Calculated properties

formula & space group & method & remark & result & measured \\
\hline
Li$_2$In$_2$GeSe$_6$ & #9 & PBEsol & - & calculated band gap 1.13 eV & optical gap 2.3 eV (at an unstated temperature) \\
LiEuPSe$_4$ & #40 & vdW-DF-cx & in its own antiferromagnetic order & magnetic moment per atom 0.00 μ_B/atom & - \\